With r2SCAN, we obtain for tetragonal ScZrV₂As₂ (space group I4mm, No. 107) a computed band gap of 0.00 eV.
Calculations on monoclinic Cd₄Zn₂Se₃STe₂ (space group C2, No. 5) with GW (G0W0 from r2SCAN) yield a computed band gap of 1.51 eV.
With rev-vdW-DF2, we obtain for rhombohedral Ti₂Ge₅C₇ (space group R3m, No. 160) ((0001) biaxial strain, ε = -1.2%) a computed band gap of 0.69 eV.
With BEEF-vdW, we obtain for BaLa3 (space group P4/mmm) a computed band gap of 0.00 eV.
With HSE06, we obtain for tetragonal LaSc₂Ga₃ (space group P4/mmm, No. 123) ((001) biaxial strain, ε = -0.8%) a computed band gap of 0.00 eV.
With HSE06, we obtain for monoclinic TeOBr₂I₂ (space group C2/m, No. 12) (with the lattice vectors of WOBr₂I₂) a computed band gap of 0.00 eV.
With HSE06, we obtain for tetragonal Rb₂NaNbO₄ (space group I4̄2m, No. 121) a computed band gap of 4.67 eV.
With PBEsol, we obtain for tetragonal Ba₂IrO₄ (space group I4/mmm, No. 139) a computed band gap of 0.00 eV. When Ba2IrO4 (I4/mmm) is measured, the band gap is 0.11 eV (film, 295 K, optical absorption edge).